First-principles data

Within DFT-r2SCAN, CaCu4In (#216) is found to have a crystal density of 7.291 g/cm3, an avg. NN distance rNN of 2.680 Å, an a-axis length of 7.196 Å and a mean bond length between the Ca site and its 16 nearest neighbours of 3.018 Å.

Within DFT-r2SCAN, Ti4SnC2Se (#187) (keeping the Zr4SnC2Se lattice) (remark: doubtful) is found to have a ρph(300 K) along c of 277.5 μΩ·cm.

Sc2In2AlN5 (R3m) was studied in PBEsol0, where its calculated band gap equals 3.69 eV.

Within PET-OMat-S (machine-learned potential), AlCu (#63) is found to have a volume per atom of 13.7 Å^3/atom. Experimentally, AlCu (C2/m) has a volume of 14.03 Å³/atom (diffraction).

Within AM05, NbP2 (#12) (-0.5% (001) biaxial strain) is found to have a strain energy per atom of 0.869 meV atom⁻¹ and a mean in-plane stress (negative in compression) of -1.613 GPa.

Sn4Ge7C (#156) was studied in DFT-PBEsol, where its min. optical phonon freq. at Γ (imag. as negative) equals 24.83 cm^-1.

Within SG4, L12 VRh3 is found to have a DOS within ~0.4 eV of EF of 0.729 states/eV per atom and a largest normal-mode wavenumber at the simulation cell's Brillouin-zone center of 292.7 cm^-1.

Within optB88-vdW, WAl2 (#63) (pressure: 6 GPa) is found to have a DOS within ~0.2 eV of EF of 0.243 states/eV per atom.

Within DFT-r2SCAN, ReMoB2 (Amm2) (on the lattice of ReCrB2) is found to have a min. optical phonon freq. at Γ (imag. as negative) of 198.5 cm^-1.

ferruccite (NaBF4) (Cmcm) (at 3 GPa) was studied in DFT-PBEsol, where its volume per atom equals 11.0 Å^3/atom. In experiments on NaBF4 (Cmcm) at ambient pressure, the volume is 12.11 Å³/atom (diffraction).

Within DFT-r2SCAN, Ti2CdN (Cmcm) (on the lattice of Zr2CdN) is found to have a min. optical phonon freq. at Γ (imag. as negative) of 37.44 cm^-1.

Within RPA@r2SCAN, V2PdN (#160) is found to have a formation energy per atom of -0.73 eV atom⁻¹.

Rb3NbSeTe3 (R3m) (+1.2% biaxial strain in the (0001) plane) was studied in DFT-r2SCAN, where its ε⊥ (normal to the (0001) plane) equals -0.766 %.

YZnP (#187) was studied in SevenNet-0 (machine-learned potential), where its min. optical phonon freq. at Γ (imag. as negative) equals -89.37 cm^-1.

V5Al (#65) was studied in r2SCAN+D3(BJ)-ATM, where its calculated band gap equals 0.00 eV.

Within DFT-r2SCAN, FrOsF6 (R-3m) (+2% biaxial strain in the (10-10) plane) is found to have a magnetic moment of 0.38 μB/atom.

Within DFT-r2SCAN, ordered Cs0.75Rb0.25Br (#65) (+2% strain applied along the [001] axis) is found to have a distance from cesium to the furthest atom in its first coordination sphere of 3.693 Å and an average lateral strain of -0.733 %.

GdLaN2 (#166) was studied in DFT-r2SCAN, where its volume per atom equals 17.0 Å^3/atom.

Within DFT-PBEsol, MgHg3SeTe2S (#6) is found to have a formation energy per atom of -0.35 eV atom⁻¹.

Within PET-OMAD-S (machine-learned potential), Sc2MoB6 (#191) (remark: without LO-TO splitting) is found to have a highest-frequency Γ mode without LO–TO splitting of 868 cm^-1.

Within DFT-HSE06, Sn2Se3Te (P-6m2) is found to have a calculated band gap of 0.00 eV.

Within EAM (force field), TiAu5 (#65) (pressure: 20 GPa) is found to have a volume per atom of 15.6 Å^3/atom.

Within DFT-r2SCAN, SrCaY2Au4Zn4 (#12) (+2.4% equibiaxial strain in (001), other strain components zero) (remark: doubtful: the average over energy may be far from the value at the Fermi level itself, and can even change the other way) is found to have a DOS within ~0.4 eV of EF of 0.594 states/eV per atom.

PtAu2Zn3 (#123) was studied in HISS (remark: without LO-TO splitting), where its highest-frequency Γ mode without LO–TO splitting equals 193 cm^-1.